Simulation summary

We ran r2SCAN meta-GGA on Fe5Rh (space group C2/m) (remark: without LO-TO splitting) and found that its highest optical phonon frequency at Γ is 309 cm^-1.
We ran r2SCAN meta-GGA on ordered Ga0.4Al0.6N (space group I4/mmm) and found that its calculated energy band gap is 2.60 eV. Experimentally, Ga0.4Al0.6N (alloy, P63mc) has a band gap of 5.0 eV (film, 10 K, band-edge photoluminescence peak).
When AgScS2 (space group P3m1) is calculated with r2SCAN meta-GGA, the E_f is -1.43 eV atom⁻¹.
We ran WC on KTaN2 (space group I-42d) and found that its mean atomic volume is 18.2 Å3/atom.